rhombohedral BiFeO3 (R3c), -1% biaxial strain in the (10-10) plane / DFT (PBEsol) / atomic volume 12.0 A^3/atom [observed: unstrained BiFeO3 (R3c): volume 12.48 Å³/atom (diffraction)]